Ti2Ni2GeSi [P4mm, No. 99] / r2SCAN-L / E_f: -0.66 eV/atom
Si3Sb4 [Fd-3m, No. 227] / MS1 / mean atomic volume: 25.9 Å^3/atom
VAg3 [Pm-3m, No. 221], fixed VPd3 cell / SevenNet-l3i5 (machine-learned potential) / lowest Γ-point phonon frequency excluding acoustic modes (imaginary reported as negative): 127.5 1/cm
SrMgCu2Ge2 [P-3m1], on the lattice of SrMgZn2Ge2 / DFT (PBEsol) / ρ(300 K): 25.1 micro-ohm cm
Sn2C3Si3 [R3m] / HSE06 hybrid DFT / mean atomic volume: 16.7 Å^3/atom
cadmium stannate [Pbam, No. 55], uniaxial strain ε = +0.75% along [001] / DFT (PBEsol) / energy relative to the unstrained structure: 0.434 meV atom⁻¹ / stress along the uniaxial loading direction (positive for tension): 1.463 GPa
Zn3CdSSe2Te [Pm, No. 6] / HSE06 hybrid DFT (remark: doubtful: it includes the strain energy of another functional's geometry) / excess enthalpy over a mechanical mixture of Amm2 Cd4SSe2Te and Amm2 Zn4SSe2Te: 17.10 meV atom⁻¹
NaInTe2 [P-3m1, No. 164] / PET-OMat-S (machine-learned potential) / bulk modulus: 27 GPa
In2Ga2PAs3 [R3m] / PBEsol0 / computed smallest direct gap: 1.006 eV
AgSbO2 [C2/c, No. 15] / vdW-DF2 / E_f: -1.08 eV/atom
Zr6Al2GaN3 [C2/m, No. 12] / r2SCAN meta-GGA / mean atomic volume: 16.3 Å^3/atom
In4SbN3 [Pm-3m, No. 221] / DFT (PBEsol) / mean atomic volume: 17.1 Å^3/atom
K2ThCu2S4 [C2/m], at 4.5 GPa / r2SCAN meta-GGA / mean atomic volume: 21.2 Å^3/atom
cesium lead chloride [R-3c, No. 167] / HSE06 hybrid DFT / crystallographic density Dx: 4.088 g/cm3 / ⟨dNN⟩: 3.007 Å / unit-cell parameter a: 8.073 Å / c-axis lattice parameter: 19.28 Å / average of the 2 shortest interatomic distances from the Cl site: 2.873 Å; vs experimental value: CsPbCl3 (cubic perovskite, Pm-3m): density 4.168 g/cm³ (323 K, X-ray)
YRhC2 [C2] / r2SCAN meta-GGA / mean atomic volume: 13.3 Å^3/atom
spinel cadmium indate [Fd-3m, No. 227] / PBE0 / mean atomic volume: 13.8 Å^3/atom; vs experimental value: volume 13.75 Å³/atom (diffraction)
CaPbSeO6 [P312, No. 149] / SevenNet-0 (machine-learned potential) / mean atomic volume: 13.8 Å^3/atom
Ge2Bi2S5 [P-3m1] / DFT-LDA / E_f: -0.39 eV/atom
VGaF6 [R-3, No. 148], (0001)-plane biaxial strain: +2.25%, cell clamped out of plane / TM / net spin moment: 0.25 μ_B/atom
ZnAlAsSe [R3m, No. 160] / PBEsol on HSE06 bands + spin-orbit coupling / electron mobility (directional average, 300 K): 1045 cm2/V·s / electron mobility (⊥ c, 300 K): 989.0 cm2/V·s / electron mobility μe in the c direction at 300 K: 1156 cm2/V·s / hole mobility μh at 300 K (averaged over directions): 134.4 cm2/V·s / basal-plane hole mobility at 300 K: 174.7 cm2/V·s / hole mobility μh along [001] at 300 K: 53.74 cm2/V·s
Cd2Sn2S3Se [R3m, No. 160] / PET-OMAD-S (machine-learned potential) (remark: without LO-TO splitting) / highest optical phonon frequency at Γ: 234 1/cm
Ge2SSeTe2 [P3m1, No. 156] / r2SCAN+rVV10 / computed VBM–CBM gap: 0.00 eV
Cu2ZnSiS2Se2 [Fmm2] / DFT-LDA / mean atomic volume: 18.7 Å^3/atom
PdPtH6 [R-3], +1.6% biaxial strain in the (10-10) plane, other dimensions held / r2SCAN meta-GGA / lowest Γ-point phonon frequency excluding acoustic modes (imaginary reported as negative): 127.3 1/cm